Calculated properties

formula & symmetry & case & functional & remark & result & observed \\
\hline
ordered Ge0.5Si0.5O2 & P-3m1, #164 & at 6 GPa & DFT (PBE) & - & theoretical Eg (direct) 4.114 eV & - \\
CdIrO6Sr3 & R-3c, #167 & -1.6% biaxial strain in the (0001) plane & DFT-LDA & - & magnetization M 0.05 Bohr magnetons per atom & - \\
Al2NiTa & I4/mmm, #139 & at 4.5 GPa & DFT (PBE) & - & electronic density of states near the Fermi level (within about 0.2 eV) 0.774 states/eV per atom; average vF 2.772 10⁵ m/s & - \\
CuGaW2O8 & P2 & - & DFT (PBEsol) & doubtful & εs 23.7 & - \\
O6Pb2TiZr & Pmm2, #25 & started as Pmm2 & r2SCAN+rVV10 & doubtful: it includes the strain energy of another functional's geometry & E_f -2.72 eV atom⁻¹ & - \\
Cd2GeHfO6 & R3, #146 & at 4 GPa & DFT (PBEsol) & - & V/N 11.2 Å³ per atom & - \\
N3Ti2Zr & P-3m1, #164 & +0.75% uniaxial strain along [0001] & DFT (PBE) & - & average strain perpendicular to the loading direction -0.219 % & - \\
CaF3K fluoroperovskite & Pm-3m, #221 & - & PET-OMat-S (machine-learned potential) & - & bulk modulus 48 GPa & - \\
BaIrO4Sr & I4mm, #107 & +1.5% shear strain between [100] and [001] & DFT (PBEsol) & - & average nearest-neighbor distance ⟨dNN⟩ 2.155 Å; smallest first-neighbour distance of barium 2.522 Å; largest Ba–ligand distance in the first coordination shell 2.861 Å & - \\
AgAu6RbS4 & Cm, #8 & - & HSE06@PBE & - & theoretical Eg (direct) 1.728 eV & - \\
Nb2SSi & Imm2, #44 & - & DFT (PBEsol) & - & theoretical VBM–CBM gap 0.00 eV & - \\
As3Nb2P5W2 & Cm, #8 & +2% uniaxial strain along [010] & DFT (PBEsol) & - & E_strained − E_unstrained 4.382 meV/atom; σ (uniaxial, tension positive) 4.164 GPa & - \\
LaNbO4 & P-4m2 & - & SevenNet-l3i5 (machine-learned potential) & - & V/N 12.9 Å³ per atom & LaNbO4 (C2/c): volume = 13.95 Å³/atom (diffraction) \\
GdScO3 & Pmm2 & - & DFT (PBE) & - & V/N 14.5 Å³ per atom & GdScO3 (Pnma): volume = 12.47 Å³/atom (diffraction) \\
Ga2InN3 & I-4m2, #119 & +1% biaxial strain in the (001) plane & GFN1-xTB (tight binding) & - & lowest Γ-point phonon frequency excluding acoustic modes (imaginary reported as negative) 89.21 cm^-1 & - \\
Hf2GeO6 & Immm & - & r2SCAN meta-GGA & - & V/N 10.1 Å³ per atom & - \\